Crystal & Space group & Case & experiment & Method & Result \\
\hline
PbZrO$_{3}$ & Pm$\bar{3}$m & in the PbTiO$_{3}$ lattice & unstrained PbZrO3 (cubic perovskite, Pm-3m): C11 212.3 GPa (single crystal, paraelectric phase, about 151 K above the antiferroelectric transition, Brillouin light scattering), C44 71.3 GPa (single crystal, paraelectric phase, about 151 K above the antiferroelectric transition, Brillouin light scattering) & PET-MAD-S 1.6 (machine-learned potential) & Hill-averaged shear modulus G$_{H}$ 125.2 GPa; E$_{Hill}$ 332.0 GPa; elastic stiffness coefficient c$_{11}$ 631.3 GPa; elastic stiffness coefficient c$_{12}$ 159.9 GPa; elastic stiffness coefficient c$_{44}$ 79.67 GPa \\
Fe$_{2}$SeS & Pmc2$_{1}$ & - & - & MACE-MPA-0 (machine-learned potential) & Hill-averaged shear modulus G$_{H}$ 36.33 GPa; E$_{Hill}$ 89.69 GPa \\
LaY$_{2}$LuO$_{6}$ & P3m1 & - & - & SevenNet-0+D3(BJ) (machine-learned potential) & Hill-averaged shear modulus G$_{H}$ 37.66 GPa; E$_{Hill}$ 103.7 GPa; elastic stiffness coefficient c$_{11}$ 218.3 GPa; elastic stiffness coefficient c$_{12}$ 147.1 GPa; elastic stiffness coefficient c$_{13}$ 102.4 GPa; elastic stiffness coefficient c$_{33}$ 163.2 GPa \\
cubic perovskite CsCdBr$_{3}$ & - & - & CsCdBr3 (P63/mmc): shear modulus 7.7 GPa (G66, approximate) & MACE-MPA-0 (machine-learned potential) & Hill-averaged shear modulus G$_{H}$ 11.96 GPa; E$_{Hill}$ 30.67 GPa; elastic stiffness coefficient c$_{11}$ 42.19 GPa; elastic stiffness coefficient c$_{12}$ 14.08 GPa; elastic stiffness coefficient c$_{44}$ 10.74 GPa; Poisson's ratio (Hill) 0.282 \\
cubic perovskite PbTiO$_{3}$ & - & - & C11 234 GPa (cubic paraelectric, 783 K), C44 62 GPa (cubic paraelectric, 783 K); PbTiO3 (P4mm): Young's modulus 81 GPa (298 K) & PET-MAD-S 1.6 (machine-learned potential) & Hill-averaged shear modulus G$_{H}$ 96.76 GPa; E$_{Hill}$ 245.3 GPa; elastic stiffness coefficient c$_{11}$ 294.5 GPa; elastic stiffness coefficient c$_{12}$ 116.7 GPa; elastic stiffness coefficient c$_{44}$ 102.4 GPa \\
CuZnO$_{2}$ & P3m1 & - & - & SevenNet-0 (machine-learned potential) & Hill-averaged shear modulus G$_{H}$ 24.56 GPa; E$_{Hill}$ 69.16 GPa; elastic stiffness coefficient c$_{11}$ 167.3 GPa; elastic stiffness coefficient c$_{12}$ 121.0 GPa; elastic stiffness coefficient c$_{13}$ 97.26 GPa; elastic stiffness coefficient c$_{33}$ 167.4 GPa \\
rutile CoF$_{2}$ & - & - & shear modulus 39.22 GPa (rutile, 298 K, Hill average from single-crystal elastic constants, resonance), ordered moment 2.57 μB (for Co, at a low temperature), Poisson's ratio 0.347 (rutile, 298 K, Hill average from single-crystal elastic constants, ultrasonic pulse), longitudinal speed of sound 5.916 km/s (rutile, 298 K, isotropic Hill average from single-crystal elastic constants, ultrasonic pulse) & PBE & Hill-averaged shear modulus G$_{H}$ 32.89 GPa; E$_{Hill}$ 89.23 GPa; largest atomic spin magnetic moment 2.647 Bohr magnetons; Poisson's ratio (Hill) 0.356; aggregate compressional wave velocity V$_{P}$ 5.733 km s⁻¹ \\
Hg2Be2S3Se & P3m1 & - & - & SevenNet-l3i5 (machine-learned potential) & Hill-averaged shear modulus G$_{H}$ 21.19 GPa; E$_{Hill}$ 56.83 GPa; elastic stiffness coefficient c$_{11}$ 76.75 GPa; elastic stiffness coefficient c$_{12}$ 42.25 GPa; elastic stiffness coefficient c$_{13}$ 43.42 GPa; elastic stiffness coefficient c$_{33}$ 145.0 GPa \\
Cs3Bi & Fm-3m & - & - & r²SCAN & Hill-averaged shear modulus G$_{H}$ 4.78 GPa; E$_{Hill}$ 12.42 GPa; elastic stiffness coefficient c$_{11}$ 12.37 GPa; elastic stiffness coefficient c$_{12}$ 9.38 GPa; elastic stiffness coefficient c$_{44}$ 9.85 GPa \\
Ga4PAs2Sb & Pmm2 & - & - & PET-OMAD-S (machine-learned potential) & Hill-averaged shear modulus G$_{H}$ 35.66 GPa; E$_{Hill}$ 89.79 GPa; Poisson's ratio (Hill) 0.259; empirically estimated Vickers hardness 5.385 GPa; aggregate compressional wave velocity V$_{P}$ 4.600 km s⁻¹; isotropic aggregate V$_{S}$ 2.623 km s⁻¹ \\
Sn$_{2}$GeSeTe$_{2}$ & P3m1 & - & - & PBEsol & Hill-averaged shear modulus G$_{H}$ 27.12 GPa; E$_{Hill}$ 67.46 GPa; elastic stiffness coefficient c$_{11}$ 89.94 GPa; elastic stiffness coefficient c$_{12}$ 21.86 GPa; elastic stiffness coefficient c$_{13}$ 30.22 GPa \\
SrCdF$_{4}$ & P4/mmm & - & - & PET-MAD-S 1.6 (machine-learned potential) & Hill-averaged shear modulus G$_{H}$ 25.78 GPa; E$_{Hill}$ 70.61 GPa; elastic stiffness coefficient c$_{11}$ 135.6 GPa; elastic stiffness coefficient c$_{12}$ 74.87 GPa; elastic stiffness coefficient c$_{13}$ 59.16 GPa; elastic stiffness coefficient c$_{33}$ 153.3 GPa \\
Ti2NbN3 & P-3m1 & - & - & SevenNet-0 (machine-learned potential) & Hill-averaged shear modulus G$_{H}$ 101.2 GPa; E$_{Hill}$ 269.2 GPa; elastic stiffness coefficient c$_{11}$ 408.8 GPa; elastic stiffness coefficient c$_{12}$ 185.7 GPa; elastic stiffness coefficient c$_{13}$ 217.2 GPa; elastic stiffness coefficient c$_{33}$ 321.9 GPa \\
B20 RuSi & - & - & - & LDA & Hill-averaged shear modulus G$_{H}$ 110.6 GPa; E$_{Hill}$ 287.2 GPa; elastic stiffness coefficient c$_{11}$ 334.4 GPa; elastic stiffness coefficient c$_{12}$ 188.5 GPa; elastic stiffness coefficient c$_{44}$ 146.3 GPa \\
Rb$_{2}$S & Fm$\bar{3}$m & in the K$_{2}$S lattice & - & PET-OMat-S (machine-learned potential) & Hill-averaged shear modulus G$_{H}$ 6.93 GPa; E$_{Hill}$ 19.29 GPa; elastic stiffness coefficient c$_{11}$ 42.07 GPa; elastic stiffness coefficient c$_{12}$ 23.61 GPa; elastic stiffness coefficient c$_{44}$ 5.71 GPa \\
Ge5SiN8 & F-43m & - & - & PET-MAD-S 1.6+D3(BJ) (machine-learned potential) & Hill-averaged shear modulus G$_{H}$ 189.4 GPa; E$_{Hill}$ 458.1 GPa; elastic stiffness coefficient c$_{11}$ 430.8 GPa; elastic stiffness coefficient c$_{12}$ 178.9 GPa; elastic stiffness coefficient c$_{44}$ 248.9 GPa; Poisson's ratio (Hill) 0.209 \\
galena (PbS) & Fm-3m & started as R3m & shear modulus 31.9 GPa (galena, single crystal, 298 K), Young's modulus 84 GPa (cubic, 293 K, polycrystal average from single-crystal data), C11 127 GPa (rock salt, 300 K), C12 28.9 GPa (galena, 298 K), C44 24.8 GPa (cubic) & PBEsol & Hill-averaged shear modulus G$_{H}$ 33.04 GPa; E$_{Hill}$ 83.84 GPa; elastic stiffness coefficient c$_{11}$ 149.3 GPa; elastic stiffness coefficient c$_{12}$ 15.96 GPa; elastic stiffness coefficient c$_{44}$ 19.80 GPa; relative energy (rocksalt phase = 0) 0.00 meV/atom \\
TaW3Si3Ge & Pmm2 & - & - & PET-MAD-S 1.6 (machine-learned potential) & Hill-averaged shear modulus G$_{H}$ 60.57 GPa; E$_{Hill}$ 164.7 GPa \\
Nb$_{2}$TaRu$_{3}$ & P4/mmm & - & - & PET-OMAD-S (machine-learned potential) & Hill-averaged shear modulus G$_{H}$ 60.73 GPa; E$_{Hill}$ 168.0 GPa; elastic stiffness coefficient c$_{11}$ 346.2 GPa; elastic stiffness coefficient c$_{12}$ 161.0 GPa; elastic stiffness coefficient c$_{13}$ 207.7 GPa; elastic stiffness coefficient c$_{33}$ 312.4 GPa \\
fcc Rh & - & - & shear modulus 153 GPa, Young's modulus 378.93 GPa (polycrystal, 298 K), C11 413 GPa (single crystal), C12 193.5 GPa (single crystal, 300 K), C44 184.1 GPa (single crystal, 300 K), Poisson's ratio 0.27 & PET-OMat-S (machine-learned potential) & Hill-averaged shear modulus G$_{H}$ 141.7 GPa; E$_{Hill}$ 356.1 GPa; elastic stiffness coefficient c$_{11}$ 389.1 GPa; elastic stiffness coefficient c$_{12}$ 170.8 GPa; elastic stiffness coefficient c$_{44}$ 168.8 GPa; Poisson's ratio (Hill) 0.256 \\
CaTiO$_{2}$F$_{2}$ & R3m & - & - & SevenNet-0 (machine-learned potential) & Hill-averaged shear modulus G$_{H}$ 28.59 GPa; E$_{Hill}$ 79.75 GPa; elastic stiffness coefficient c$_{11}$ 160.9 GPa; elastic stiffness coefficient c$_{12}$ 136.5 GPa; elastic stiffness coefficient c$_{13}$ 96.00 GPa; elastic stiffness coefficient c$_{33}$ 163.6 GPa \\
Sc$_{2}$InAlO$_{6}$ & R3 & - & - & MACE-MPA-0 (machine-learned potential) & Hill-averaged shear modulus G$_{H}$ 84.21 GPa; E$_{Hill}$ 216.5 GPa; elastic stiffness coefficient c$_{11}$ 308.4 GPa; elastic stiffness coefficient c$_{12}$ 132.5 GPa; elastic stiffness coefficient c$_{13}$ 98.70 GPa; elastic stiffness coefficient c$_{33}$ 252.6 GPa \\
Mg$_{2}$Pt$_{3}$O$_{8}$ & P6$_{3}$mc & - & - & PET-OMAD-S (machine-learned potential) & Hill-averaged shear modulus G$_{H}$ 58.34 GPa; E$_{Hill}$ 153.0 GPa; elastic stiffness coefficient c$_{11}$ 294.7 GPa; elastic stiffness coefficient c$_{12}$ 133.3 GPa; elastic stiffness coefficient c$_{13}$ 87.13 GPa; elastic stiffness coefficient c$_{33}$ 134.1 GPa \\
rock-salt MgO & - & - & shear modulus 131 GPa (periclase, 298 K, VRH aggregate from single-crystal moduli), Young's modulus 315 GPa (ceramic, 298 K, typical value), C11 297.08 GPa (single crystal, 298 K), C12 96.4 GPa (rock salt, single crystal, 300 K, rectangular parallelepiped resonance), C44 156.13 GPa (single crystal, 298 K) & PBE & Hill-averaged shear modulus G$_{H}$ 118.8 GPa; E$_{Hill}$ 279.7 GPa; elastic stiffness coefficient c$_{11}$ 260.8 GPa; elastic stiffness coefficient c$_{12}$ 86.45 GPa; elastic stiffness coefficient c$_{44}$ 146.1 GPa \\
Ca6BiSbN2 & Fm-3m & - & - & LDA & Hill-averaged shear modulus G$_{H}$ 54.90 GPa; E$_{Hill}$ 127.4 GPa; elastic stiffness coefficient c$_{11}$ 136.5 GPa; elastic stiffness coefficient c$_{12}$ 25.37 GPa; elastic stiffness coefficient c$_{44}$ 54.46 GPa \\
CaMgCo$_{2}$Al$_{8}$ & Cmmm & - & - & PET-OMat-S (machine-learned potential) & Hill-averaged shear modulus G$_{H}$ 37.48 GPa; E$_{Hill}$ 94.21 GPa \\
Pd$_{4}$SiGe$_{3}$ & Pm & - & - & PET-OMat-S (machine-learned potential) & Hill-averaged shear modulus G$_{H}$ 44.07 GPa; E$_{Hill}$ 118.5 GPa; Poisson's ratio (Hill) 0.344; aggregate compressional wave velocity V$_{P}$ 4.646 km s⁻¹; isotropic aggregate V$_{S}$ 2.266 km s⁻¹; elastic-constant Debye temperature T$_{D}$ 299.2 K \\
InGa3TeSe3 & P3m1 & - & - & MACE-MPA-0+D3(BJ) (machine-learned potential) & Hill-averaged shear modulus G$_{H}$ 17.35 GPa; E$_{Hill}$ 43.92 GPa; elastic stiffness coefficient c$_{11}$ 68.74 GPa; elastic stiffness coefficient c$_{12}$ 22.38 GPa; elastic stiffness coefficient c$_{13}$ 13.64 GPa; elastic stiffness coefficient c$_{33}$ 50.27 GPa \\
FeGeSi & Fmmm & - & - & MACE-MPA-0 (machine-learned potential) & Hill-averaged shear modulus G$_{H}$ 53.55 GPa; E$_{Hill}$ 137.6 GPa \\
TiMoSi & P-62m & - & - & SevenNet-0 (machine-learned potential) & Hill-averaged shear modulus G$_{H}$ 47.63 GPa; E$_{Hill}$ 130.6 GPa; elastic stiffness coefficient c$_{11}$ 254.5 GPa; elastic stiffness coefficient c$_{12}$ 170.4 GPa; elastic stiffness coefficient c$_{13}$ 132.7 GPa; elastic stiffness coefficient c$_{33}$ 180.6 GPa \\
TiV2NbO8 & Pmmm & - & - & SevenNet-l3i5 (machine-learned potential) & Hill-averaged shear modulus G$_{H}$ 50.82 GPa; E$_{Hill}$ 141.8 GPa; Poisson's ratio (Hill) 0.395; aggregate compressional wave velocity V$_{P}$ 7.936 km s⁻¹; isotropic aggregate V$_{S}$ 3.310 km s⁻¹; elastic-constant Debye temperature T$_{D}$ 500.4 K \\
akimotoite (MgSiO$_{3}$) & R$\bar{3}$ & - & shear modulus 132 GPa (akimotoite), C11 472 GPa (ilmenite, single crystal), C12 168 GPa (ilmenite, single crystal), C13 78 GPa (single crystal, Brillouin spectroscopy at room conditions), C33 382 GPa (ilmenite structure, 298 K); MgSiO3 (phase not stated): Young's modulus 90 GPa (ceramic) & MACE-MPA-0 (machine-learned potential) & Hill-averaged shear modulus G$_{H}$ 116.6 GPa; E$_{Hill}$ 290.9 GPa; elastic stiffness coefficient c$_{11}$ 412.1 GPa; elastic stiffness coefficient c$_{12}$ 141.8 GPa; elastic stiffness coefficient c$_{13}$ 74.75 GPa; elastic stiffness coefficient c$_{33}$ 338.0 GPa \\